First-principles data

CsPbH (P21/m)
functional: PET-MAD-S 1.6 (machine-learned potential)
lowest q = 0 optical phonon frequency ν_opt (minus sign if imaginary): 46.07 cm⁻¹

TlAgMnSnCl6 (R3)
functional: DFT-HSE06
computed electronic band gap: 3.47 eV

KNaZn3O4 (Cm)
functional: DFT-r2SCAN
minimum distance from Zn to its nearest neighbors: 1.895 Å
largest Zn–ligand distance in the first coordination shell: 2.047 Å

Zr5PbSe8 (C2/m)
functional: r²SCAN+rVV10
ΔH_f: -1.30 eV atom⁻¹

Ba3Nb2HfO9 (P-3m1)
functional: DFT-r2SCAN
ρ_calc: 7.281 g/cc
average nearest-neighbor distance: 2.224 Å
lattice parameter a: 5.829 Å
c: 7.134 Å
average Hf-site bond length (6 nearest neighbors): 2.083 Å

CoPdSn6 (R-3)
functional: SevenNet-0 (machine-learned potential)
atomic volume: 24.3 Å3/atom

hafnium silicon selenide (HfSiSe) (P4/nmm)
functional: PET-MAD-S 1.6 (machine-learned potential)
bulk modulus K: 84 GPa

Ir4As4TeS3 (R3)
functional: DFT-r2SCAN
ΔH_f: -0.60 eV atom⁻¹

ordered Ti0.5Hf0.25Zr0.25Rh3 (I4/mmm)
functional: DFT-PBEsol
density of states within about 0.4 eV of the Fermi energy: 0.907 states/eV per atom

Hf4Mn2Fe3Co3 (R-3m)
functional: DFT-HSE06
density of states within about 0.4 eV of the Fermi energy: 0.350 states/eV per atom
spin polarization around the Fermi energy: 5.50 %
maximum site-projected spin moment: 3.192 Bohr magnetons

zinc tin diphosphide (ZnSnP2) (Aem2)
functional: B1WC
computed electronic band gap: 1.28 eV
experimental value: ZnSnP2 (chalcopyrite, I-42d): band gap = 1.45 eV

YPtSn (F-43m)
functional: DFT-PBEsol
computed electronic band gap: 0.00 eV

ScIn2SiS2 (C2/c)
functional: DFT-PBEsol
computed electronic band gap: 0.00 eV

ordered NbVSi2As1.5P0.5 (I4mm)
functional: PET-OMat-S (machine-learned potential)
single-crystal elastic constant C44: 93.24 GPa
Poisson's ratio (Voigt–Reuss–Hill average): 0.223
speed of sound (longitudinal, polycrystalline): 7.034 km s⁻¹
v_t (polycrystal): 4.202 km s⁻¹
Debye temperature derived from elastic moduli: 558.9 K

Ti2Co7 (C2/m)
functional: MACE-MPA-0 (machine-learned potential)
G_H: 61.90 GPa
E_VRH: 169.0 GPa
Poisson's ratio (Voigt–Reuss–Hill average): 0.365
speed of sound (longitudinal, polycrystalline): 6.112 km s⁻¹
v_t (polycrystal): 2.817 km s⁻¹
Debye temperature derived from elastic moduli: 412.4 K

TiFePd2 (I4/mmm)
functional: DFT-HSE06
ΔH_f: -0.59 eV atom⁻¹

TiSnS4 (P-4m2)
functional: GW (G0W0 from PBEsol)
computed electronic band gap: 1.45 eV

SrPd2GeP (I4mm)
functional: DFT-PBEsol
ΔH_f: -0.82 eV atom⁻¹

RbUF6 (R-3)
functional: DFT-PBEsol
ΔH_f: -3.41 eV atom⁻¹
experimental value: RbUF6 (C2/m): formation enthalpy = -2720 kJ/mol, or -3.53 eV/atom (298.15 K, solution calorimetry)

NdGa2Sb (P4/mmm)
functional: SevenNet-l3i5 (machine-learned potential)
ΔH_f: -0.54 eV atom⁻¹

Ti4AlN3 (P63/mmc), +2% isotropic strain within the (10-10) plane
functional: DFT-HSE06
computed electronic band gap: 0.00 eV
experimental value: unstrained Ti4AlN3 (P63/mmc): band gap = 0 eV (a metal, no gap)

Mn3C4 (Immm)
functional: DFT-PBEsol
magnetization M: 0.41 Bohr magnetons per atom

ordered Mg0.25Zn0.75Se0.75Te0.25 (R3m)
functional: MACE-MPA-0 (machine-learned potential)
single-crystal elastic constant C44: 16.96 GPa
Poisson's ratio (Voigt–Reuss–Hill average): 0.321
speed of sound (longitudinal, polycrystalline): 4.061 km s⁻¹
v_t (polycrystal): 2.088 km s⁻¹
Debye temperature derived from elastic moduli: 234.6 K

TaTiSe4 (P-3m1)
functional: v2-sregTM
density of states within about 0.2 eV of the Fermi energy: 0.449 states/eV per atom

Fe5RuPd4 (Cmmm), -3% biaxial strain in the (100) plane, other dimensions held
functional: DFT-PBEsol
average nearest-neighbor distance: 2.532 Å
minimum distance from Fe to its nearest neighbors: 2.500 Å
largest Fe–ligand distance in the first coordination shell: 2.660 Å

Ba4Pd4Li3AgZn4 (R3m)
functional: BEEF-vdW
ΔH_f: -0.43 eV atom⁻¹

carbon diselenide (CSe2) (Pbcn)
functional: HSE06+D3
computed electronic band gap: 3.12 eV

Li2CuSbS4 (Pc)
functional: DFT-PBEsol
atomic volume: 20.8 Å3/atom

CoRu2Pd (P4/mmm)
functional: WC
remark: doubtful
magnetization M: 0.27 Bohr magnetons per atom

Hf5FeAg4 (P4/mmm)
functional: DFT-r2SCAN
magnetization M: 0.15 Bohr magnetons per atom

Y4Rh2Co2BC (I4/mmm), -0.5% [001] uniaxial strain
functional: DFT-PBEsol
magnetization M: 0.07 Bohr magnetons per atom

Ta3Mo5 (Imm2)
functional: DFT-r2SCAN
ΔH_f: -0.16 eV atom⁻¹